Simulation summary

## PdGa₁₅O₁₇F₁₅ (P2, No. 3)
r2SCAN+rVV10 results
heat of formation: -2.3 eV/atom

## Sc2ZnS (Cmcm)
DFT (r2SCAN) results
heat of formation: -1.2 eV/atom

## (310)-oriented CsLaTe₄ surface (P4/nbm, No. 125)
DFT (r2SCAN) results
specific surface energy: 0.4 J m⁻²

## TiSnB₂O₃N₂ (P312, No. 149)
DFT (r2SCAN) results
heat of formation: -2.0 eV/atom

## KSi18As6 (P-31m)
DFT (r2SCAN) results
density: 2.75 g/cm3
energy relative to the most stable decomposition products: 37 meV atom⁻¹
cohesive energy per atom: 4.17 eV/atom
N(EF): 0.23 per eV per atom

## CaLu₂ZrS₆ (C2/m, No. 12)
r2SCAN+rVV10 results
K0: 48 GPa

## MnFeCo₂ (Fm3̄m, No. 225)
DFT (r2SCAN) results
largest site-resolved magnetic moment: 3.15 Bohr magnetons
magnetization: 2.31 T
unsigned degree of spin polarisation at EF: 21 %
lowest energy among non-FM spin configurations, referenced to FM: 244 meV per magnetic atom

## hcp Al (P63/mmc)
DFT (r2SCAN) results
K0: 89 GPa
lab value: Al (Fm-3m): bulk modulus 70 GPa

## ZrIrSi (Pnma, No. 62)
DFT (r2SCAN) results
magnetic moment: 0.0 Bohr magnetons per atom

## CuInSi2P4 (I-42m)
HSE06+D3 results
magnetic moment: 0.0 Bohr magnetons per atom

## hexagonal Al₄SiC₄
r2SCAN+rVV10 results
magnetic moment: 0.0 Bohr magnetons per atom

## beta-TeO₃
r2SCAN+rVV10 results
cell volume per atom: 11 Å³/atom
lab value: volume 11.35 Å³/atom (diffraction)

## WPd₁₂ (Im3̄, No. 204)
DFT (r2SCAN) results
cell volume per atom: 16 Å³/atom

## Ru₂Al₃ (I4/mmm, No. 139)
DFT (r2SCAN) results
modulus of rigidity (G): 121 GPa
modulus of elasticity in tension: 301 GPa

## (111̄)-oriented Sr₅Si₂N₆ surface (C2/m, No. 12)
DFT (r2SCAN) results
ionization energy: 1.9 eV

## YCu₈ (R3̄m, No. 166)
DFT (r2SCAN) results
cell volume per atom: 13 Å³/atom

## ZnHfZrN₃ (R3m, No. 160)
DFT (r2SCAN) results
density: 8.63 g/cm3
energy relative to the most stable decomposition products: 99 meV atom⁻¹
cohesive energy per atom: 6.02 eV/atom
N(EF): 0.14 per eV per atom

## GaReO₅ (Pnma, No. 62)
DFT (r2SCAN) results
cell volume per atom: 22 Å³/atom

## TlInW₂O₈ (P3̄m1, No. 164)
r2SCAN+rVV10 results
heat of formation: -2.0 eV/atom

## (001)-oriented HgAl₂SnS₆ surface (P4̄, No. 81)
r2SCAN+rVV10 results
ionization energy: 6.4 eV

## CeN₂ (C2/c, No. 15)
DFT (r2SCAN) results
heat of formation: -1.2 eV/atom

## Mn4MoN5 (R3m)
DFT (r2SCAN) results
density: 6.75 g/cm3
energy relative to the most stable decomposition products: 10 meV atom⁻¹
cohesive energy per atom: 4.85 eV/atom
N(EF): 0.24 per eV per atom

## (201̄)-oriented GeAs surface (C2/m, No. 12)
RPBE results
energy of adsorption of COOH (GGA-RPBE): 1.41 eV
energy of adsorption of HCOO (GGA-RPBE): 0.89 eV
COOH adsorption energy minus HCOO adsorption energy using the RPBE functional: 0.52 eV

## (0001)-oriented Sb₄Te surface (P3̄m1, No. 164)
r2SCAN+D4 results
specific surface energy: 0.2 J m⁻²

## (NO₂)SbF₆ (Cmmm, No. 65), neutral antimony vacancy, Sb-rich
r2SCAN+rVV10 results
E_form: 16.9 eV

## BaCa₂Sn₃ (Cmcm, No. 63)
DFT (r2SCAN) results
calculated VBM–CBM gap: 0.0 eV

## CuZn10GaS12 (P3)
r2SCANh results
cell volume per atom: 19 Å³/atom

## Zr₄ON₃ (Cmmm, No. 65)
DFT (r2SCAN) results
heat of formation: -2.1 eV/atom

## Cs₃Ta₂As₄O₁₂Cl (R3̄m, No. 166)
DFT (r2SCAN) results
magnetic moment: 0.0 Bohr magnetons per atom

## Sr₂InN (Cmcm, No. 63)
DFT (r2SCAN) results
cell volume per atom: 26 Å³/atom

## RbAgRh₂S₄ (P3̄m1, No. 164)
hybrid DFT (HSE06) results
cell volume per atom: 20 Å³/atom

## (012)-oriented TaPd₃ surface (Pmmn, No. 59)
DFT (r2SCAN) results
specific surface energy: 2.1 J m⁻²